We ran GGA-PBE on ZrSi$_{2}$O$_{6}$ (C222) (remark: doubtful: it includes the strain energy of another functional's geometry) and found that its formation energy is -2.96 eV/atom.
When Si$_{3}$GeN$_{4}$SeO (P1) is calculated with LDA (remark: doubtful: it includes the strain energy of another functional's geometry), the formation energy is -1.30 eV/atom.
We ran GGA-PBEsol on CaCu5-type ThIr$_{5}$ and found that its formation energy is -0.37 eV/atom.
We ran r²SCAN on HfZr$_{2}$S$_{6}$ (P$\bar{3}$m1) (remark: doubtful: it includes the strain energy of another functional's geometry) and found that its formation energy is -1.81 eV/atom.
When MoNbS$_{2}$Se$_{2}$ (P3m1) is calculated with GGA-PBE (remark: doubtful: it includes the strain energy of another functional's geometry), the formation energy is -0.87 eV/atom.
We ran PET-OMat-S (machine-learned potential) on AgInS$_{2}$ (R$\bar{3}$m) and found that its formation energy is -0.36 eV/atom.
When Cu$_{2}$SnS$_{3}$ (Cc) is calculated with GGA-PBE, the formation energy is -0.34 eV/atom. Measurements on it find a formation enthalpy of -0.4557 eV/atom (powder, measured enthalpy of 2CuS + SnS reaction).
We ran AM05 on ordered CuTe$_{0.5}$Se$_{0.5}$ (P$\bar{6}$m2) and found that its formation energy is 0.06 eV/atom.
When Li$_{4}$Ti$_{5}$V$_{3}$O$_{16}$ (Cm) is calculated with PBE+U, the formation energy is -3.01 eV/atom.
When β-BiFeO$_{3}$ is calculated with revPBE, the formation energy is -1.10 eV/atom.
When SrAl$_{2}$ZrO$_{6}$ (P4/mmm) is calculated with SevenNet-l3i5 (machine-learned potential), the formation energy is -2.90 eV/atom.
When Lu$_{2}$GaScS$_{6}$ (P$\bar{6}$m2) is calculated with LDA, the formation energy is -1.63 eV/atom.
When Hf2SiGeO8 (Imm2) is calculated with GGA-PBEsol, the formation energy is -2.82 eV/atom.
We ran GGA-PBE on Cd$_{3}$Hg$_{3}$SSe$_{5}$ (P3m1) and found that its formation energy is -0.41 eV/atom.
We ran MS2 on CsPbBr$_{3}$ (Amm2) (remark: doubtful: it includes the strain energy of another functional's geometry) and found that its formation energy is -1.42 eV/atom.
When ordered W$_{0.5}$Mo$_{0.5}$S$_{1.75}$Se$_{0.25}$ (Cm) is calculated with PBE+D3(BJ), the formation energy is -0.95 eV/atom.
We ran GGA-PBE on HgHF (F$\bar{4}$3m) and found that its formation energy is -0.27 eV/atom.
When CdSnCu2O4 (C2) is calculated with PBE+D3(BJ), the formation energy is -0.68 eV/atom.
When AuInSn2 (P-3m1) is calculated with PET-OMAD-S (machine-learned potential), the formation energy is -0.08 eV/atom.
We ran GGA-PBEsol on Tl2Te5 (I4/m) and found that its formation energy is -0.01 eV/atom.
When ordered Li$_{0.5}$Na$_{0.5}$TaO$_{3}$ (R3) is calculated with r²SCAN (remark: doubtful: it includes the strain energy of another functional's geometry), the formation energy is -2.88 eV/atom.
When Pb$_{7}$C (Amm2) is calculated with GGA-PBEsol, the formation energy is 0.56 eV/atom.
When CsInMoS4 (F-43m) is calculated with GGA-PBEsol, the formation energy is -0.43 eV/atom.
We ran PET-OMat-S (machine-learned potential) on PdNi$_{3}$Ge$_{4}$ (Pm) and found that its formation energy is -0.31 eV/atom.